* Zn₂MgO₃ (P3m1): DFT-PBE atomic volume 12.3 A^3/atom
* Al₄Y₃LaO₁₂ (Im3̄m): DFT-PBEsol atomic volume 10.2 A^3/atom
* ordered In₀.₅Ga₀.₂₅Al₀.₂₅N (P3m1): SevenNet-0 (machine-learned potential) atomic volume 13.5 A^3/atom
* GaTa₃ (Pm3̄n): MACE-MPA-0 (machine-learned potential) atomic volume 16.7 A^3/atom
* EuGe2-type calcium disilicide (P3̄m1): DFT-PBE atomic volume 21.7 A^3/atom; vs lab value: volume = 22.25 Å³/atom (diffraction)
* ordered Mg₀.₅Zn₀.₅O (R3m): rigid-ion Morse (force field) atomic volume 11.9 A^3/atom
* CuNiCo (Imm2): optB88-vdW atomic volume 11.2 A^3/atom
* ZrO2 (P42/nmc): SevenNet-0 (machine-learned potential) atomic volume 11.8 A^3/atom; vs lab value: volume = 11.13 Å³/atom (diffraction)
* Fe₃Re (P6₃/mmc): DFT-PBE atomic volume 11.3 A^3/atom
* Al2SbP (P-4m2): SevenNet-0 (machine-learned potential) atomic volume 24.8 A^3/atom
* ordered CdTe₀.₇₅Se₀.₂₅ (P4̄3m): DFT (r2SCAN) atomic volume 33.6 A^3/atom
* HfZrGe2O8 (Cm): DFT-PBEsol atomic volume 12.9 A^3/atom
* MgZn4O5 (Cm): DFT-PBEsol atomic volume 11.8 A^3/atom
* zinc-blende AlAs (F-43m): LAK atomic volume 23.5 A^3/atom; vs lab value: volume = 22.67 Å³/atom (diffraction)
* delafossite RhAgO₂ (R3̄m): MACE-MPA-0 (machine-learned potential) atomic volume 13.2 A^3/atom
* ordered W₀.₅Mo₀.₅O₂ (Cm): CHGNet 0.3.0+D3(BJ) (machine-learned potential) atomic volume 12.5 A^3/atom
* Mg3CdH6F2 (Amm2): DFT-PBEsol atomic volume 10.9 A^3/atom
* BiSbTe3 (P2/m): MACE-MPA-0+D3(BJ) (machine-learned potential) atomic volume 32.8 A^3/atom
* ordered HgSe₀.₅Te₀.₅ (P3m1): DFT (LDA) atomic volume 30.6 A^3/atom
* SnGeSi2O8 (C2): DFT (r2SCAN) atomic volume 15.1 A^3/atom
* InBP2 (P3m1): PET-OMat-S (machine-learned potential) atomic volume 18.1 A^3/atom
* SnGeBi2Sb2Te8 (C2/m): DFT-PBEsol atomic volume 30.5 A^3/atom
* ordered In₀.₄Ga₀.₄Al₀.₂Sb (Cm): DFT-PBE atomic volume 32.5 A^3/atom
* Au (Im-3m): PET-OMat-S (machine-learned potential) atomic volume 18.0 A^3/atom; vs lab value: Au (Fm-3m): volume = 16.88 Å³/atom (293 K, diffraction)
* IrWO₄ (Cmmm): CHGNet 0.3.0 (machine-learned potential) (remark: doubtful: it relaxed to a cell whose proportions differ from the given one's by over 8%) atomic volume 11.6 A^3/atom
* In₃Ag₂ (P3̄m1): DFT-PBEsol atomic volume 22.2 A^3/atom
* zinc-blende cadmium selenide: bond-order (force field) atomic volume 27.6 A^3/atom; vs lab value: CdSe (P63mc): volume = 28.05 Å³/atom (diffraction)
* CaMg2Sb2 (P-3m1): SevenNet-0 (machine-learned potential) atomic volume 28.9 A^3/atom; vs lab value: volume = 28.51 Å³/atom (diffraction)
* CdI2-type tin diselenide: PBE+D3(BJ) atomic volume 25.6 A^3/atom; vs lab value: volume = 25.73 Å³/atom (diffraction)
* fcc copper: MEAM (force field) atomic volume 11.8 A^3/atom; vs lab value: volume = 11.81 Å³/atom (diffraction)
* copper diselenide (Pa3̄): PET-OMat-S (machine-learned potential) atomic volume 19.4 A^3/atom; vs lab value: CuSe2 (Pnnm): volume = 19.43 Å³/atom (diffraction)
* Al6As5P (Cm): DFT (r2SCAN) atomic volume 22.5 A^3/atom